Simulation summary

With optB86b-vdW, we obtain for In3Te4 (space group R-3m) a volume of 30.9 Å³ per atom.

With r2SCAN, we obtain for Nb3Ni (space group Pm-3n) a volume of 16.3 Å³ per atom.

Calculations on orthorhombic Cd₃CaO₄ (space group Cmmm, no. 65) with r2SCANh yield a volume of 13.1 Å³ per atom.

With r2SCAN, we obtain for Ti4CO5 (space group C2) a volume of 10.5 Å³ per atom.

With r2SCAN+U+rVV10, we obtain for orthorhombic Ba₄CaCu₂O₉C (space group Pmm2, no. 25) a volume of 16.0 Å³ per atom.

With r2SCAN+U+rVV10, we obtain for delafossite CuSmO₂ a volume of 16.4 Å³ per atom. In the lab, CuSmO2 (R-3m) shows a volume of 16.51 Å³/atom (diffraction).

Calculations on orthorhombic ordered Mg₀.₅Cd₀.₅O (space group Pna2₁, no. 33) with r2SCAN yield a volume of 13.8 Å³ per atom.

Calculations on Zn3Ni4Sb2O12 (space group C2/c) with r2SCAN+U yield a volume of 11.1 Å³ per atom.

With r2SCAN+rVV10, we obtain for Rb2Te2 (space group Pbam) a volume of 38.8 Å³ per atom.

Calculations on hexagonal CdCsI₃ (space group P6₃/mmc, no. 194) with r2SCAN+rVV10 yield a volume of 41.8 Å³ per atom.

With r2SCAN, we obtain for tetragonal Mg₃CuO₄ (space group I4/mcm, no. 140) a volume of 9.3 Å³ per atom.

Calculations on Ti2CSe (space group P63/mmc) with r2SCAN yield a volume of 13.4 Å³ per atom.

With r2SCAN+rVV10, we obtain for SrAu8Bi3 (space group R3m) a volume of 21.5 Å³ per atom.

Calculations on Ni5SnAs2 (space group Immm) with r2SCAN yield a volume of 13.4 Å³ per atom.

With r2SCAN+rVV10, we obtain for rhombohedral AlZnSbTe (space group R3m, no. 160) a volume of 28.7 Å³ per atom.

Calculations on orthorhombic WNbTa (space group Fmm2, no. 42) with r2SCAN+rVV10 yield a volume of 17.1 Å³ per atom.

Calculations on hexagonal PdLa₂As₂ (space group P6₃/mmc, no. 194) with r2SCAN yield a volume of 25.4 Å³ per atom.

With HSE06, we obtain for monoclinic WMg₃O₆ (space group P2₁/c, no. 14) a volume of 10.2 Å³ per atom.

With r2SCAN+U, we obtain for monoclinic CrPb₃O₆ (space group P2₁/m, no. 11) a volume of 17.1 Å³ per atom.

Calculations on tetragonal Fe₁₆Zr₆Si₇ (space group I4/mmm, no. 139) with r2SCAN yield a volume of 13.6 Å³ per atom.

Calculations on cubic Tl₅LiO₈ (space group F4̄3m, no. 216) with HSE06 yield a volume of 14.7 Å³ per atom.

With r2SCAN, we obtain for tetragonal Zr₃P (space group P4₂/n, no. 86) a volume of 19.7 Å³ per atom.

Calculations on rhombohedral TaNaN₂ (space group R3̄m, no. 166) with HSE06 yield a volume of 11.9 Å³ per atom.

With r2SCAN, we obtain for orthorhombic ScYSrTe₄ (space group Pnma, no. 62) a volume of 32.9 Å³ per atom.